Computed values

## CoPtSe4 (P2/m)
r2SCAN+rVV10 results
mean atomic volume: 19.0 Å^3/atom

## BaCaPCl (R3m)
PBEsol results
remark: without LO-TO splitting
highest phonon wavenumber at q = 0 (without LO–TO splitting): 251 cm^-1

## Sr3ScPt4 (P4/mmm)
PBEsol results
G_Hill: 31.16 GPa
Young's modulus E in the Hill approximation: 82.22 GPa
C11: 111.5 GPa
C12: 55.15 GPa
C13: 55.25 GPa
C33: 129.2 GPa

## hexagonal La2O2S
r2SCAN+D4 results
mean atomic volume: 19.6 Å^3/atom
lab value: volume = 19.70 Å³/atom (diffraction)

## intermetallic Sr4CuAuBi2 (P4/mmm)
optB88-vdW results
bulk modulus K: 37 GPa

## ScIn2Ga2N5 (Immm)
r²SCAN results
remark: doubtful
m_e*: 0.28 mₑ

## NbOF2 (P4/mmm)
MACE-MPA-0 (machine-learned potential) results
bulk modulus K: 114 GPa

## erbium palladium arsenide (ErPdAs2) (P4/nmm), on the lattice of UPdAs2
HISS results
calculated E_gap: 0.00 eV

## ZrIr6Al (P4/mmm)
r²SCAN results
mean atomic volume: 14.8 Å^3/atom

## lithium zinc oxide (Li10Zn4O9) (P42/nmc), +1.5% biaxial strain in the (001) plane, other dimensions held
PET-OMat-S (machine-learned potential) results
elastic strain energy: 3.042 meV per atom
mean in-plane stress (negative in compression): 3.211 GPa

## strontium bismuth titanium oxide (SrBi2TiO6) (R3), at 12 GPa
SG4 results
hole eff. mass (directional harmonic avg.): 2.590 mₑ

## intermetallic Hf2FeCd (P4/mmm)
PET-OMat-S (machine-learned potential) results
mean atomic volume: 18.5 Å^3/atom